DFT results

We ran GFN1-xTB (tight binding) on a two-dimensional structure of NbMoS₃Se (+1.5% uniaxial strain along the shortest lattice vector) and found that its computed E_gap is 0.00 eV. When Th₂Ge [#140] is calculated with r2SCAN+SOC, the computed E_gap is 0.00 eV. We ran GGA-PBEsol on SrN₂ [#139] (constrained to the CaN₂ lattice) and found that its computed E_gap is 0.00 eV. When HfZr₃C₃N [#160] ((0001) plane strained biaxially by +0.8%) is calculated with AM05, the computed E_gap is 0.00 eV. When Ba₂ZrPbO₆ [#87] ((001) plane strained biaxially by +1.6%) is calculated with HSE06@PBE, the computed E_gap is 3.73 eV. When CuAu-ordered GaAlN₂ ((110) plane strained biaxially by -0.5%) is calculated with GW (G0W0@PBE), the computed E_gap is 3.85 eV. When Ti₅Ge₃ [#193] is calculated with r²SCAN, the computed E_gap is 0.00 eV. Measurements on it find a band gap of 0 eV (metallic, no gap). When hexagonal GeSb4Te7 [P-3m1] (+1% biaxial strain in the (0001) plane) is calculated with LDA (remark: doubtful: the gap is so narrow that the bands may be crossed or inverted), the computed E_gap is 0.07 eV. Experiment gives GeSb4Te7 (amorphous) an optical gap of 0.5 eV (film, optical transmission). When rock-salt BaSe (under 0.5 GPa pressure) is calculated with LDA, the computed E_gap is 1.77 eV. When BaSe (Fm-3m) at ambient pressure is measured, the band gap is 3.6 eV. We ran GGA-PBEsol on YScAuGa [F-43m] and found that its computed E_gap is 0.00 eV. We ran PW91 on AgCuCl2 [P4/mmm] (remark: doubtful: the gap is so narrow that the bands may be crossed or inverted) and found that its computed E_gap is 0.06 eV. When Si-I is calculated with HSE, the computed E_gap is 1.16 eV. As measured, it has a band gap of 1.12 eV (diamond structure). When Cd₂SeTe [#160] ((0001) plane strained biaxially by +1.2%) is calculated with HSEsol, the computed E_gap is 0.88 eV. When inverse spinel Cd₂SnO₄ [#74] is calculated with LDA (remark: doubtful: the gap is so narrow that the bands may be crossed or inverted), the computed E_gap is 0.08 eV. When MgCdSn₂P₄ [#82] ((001) in-plane biaxial strain of +3%, no out-of-plane cell relaxation) is calculated with HSE06@PBE, the computed E_gap is 1.24 eV. When HfVTi₂O₈ [#65] is calculated with r2SCAN+rVV10, the computed E_gap is 0.00 eV.